Calculated properties

an estimate of Ce³⁺'s light (PBEsol ΔSCF and a learned potential's force constants, scaled to measurement) predicts that Gd2B4O9 in P-1 has an estimated Ce³⁺ 5d→4f emission energy of 3.81 eV.